DFT results

When CuMgSe2 (space group R3m, no. 160) ([0001] axis strained uniaxially by +1%) is calculated with RPBE, the volume per atom is 25.8 Å³ per atom. Measurements on CuCrS2 (R3m) find an ordered moment of 2.37 μB (for Cr, by neutron diffraction). When CuCrS2 (space group R-3m) is calculated with DFT-PBE, the largest atomic spin magnetic moment is 2.611 μ_B. We ran AM05 on CaMnSSe (space group Cm, no. 8) (remark: doubtful: it includes the strain energy of another functional's geometry) and found that its formation energy from the elements is -1.13 eV/atom. Measurements on unstrained Cu (Fm-3m) find a volume of 11.50 Å³/atom (diffraction). We ran EAM (force field) on Cu (-1.5% biaxial strain parallel to (110)) and found that its volume per atom is 11.8 Å³ per atom. We ran r2SCAN+SOC on orthorhombic Mo2C (under 7.5 GPa) and found that its volume per atom is 12.1 Å³ per atom. When MgZn6O7 (space group C2/m, no. 12) ([010] axis strained uniaxially by +2.4%) is calculated with MACE-MPA-0+D3(BJ) (machine-learned potential), the strain energy per atom is 3.549 meV/atom and the uniaxial stress (+ tensile, − compressive) is 4.684 GPa. We ran DFT-PBEsol on WSiC2 (space group Pm, no. 6) (remark: doubtful: it includes the strain energy of another functional's geometry) and found that its formation energy from the elements is 0.29 eV/atom. When ordered WSe1.5Te0.5 (space group P3m1, no. 156) is calculated with GW (G0W0@PBE) (remark: doubtful), the computed bandgap energy is 1.13 eV. We ran DFT-PBE on K2RuMoO6 (space group P4/mmm, no. 123) and found that its volume per atom is 12.2 Å³ per atom. When HfSnS4 (space group P3m1, no. 156) (shear strain of +0.75% between the [1-100] and [11-20] directions) is calculated with PET-OMAD-S+D3(BJ) (machine-learned potential), the strain energy per atom is 0.192 meV/atom and the shear stress component is 0.394 GPa. We ran DFT-PBE on TiTa2Ge2Si4 (space group C2, no. 5) and found that its formation energy from the elements is -0.43 eV/atom. We ran DFT-HSE06 on ScAl3C3 (space group P63/mmc, no. 194) and found that its computed bandgap energy is 0.76 eV.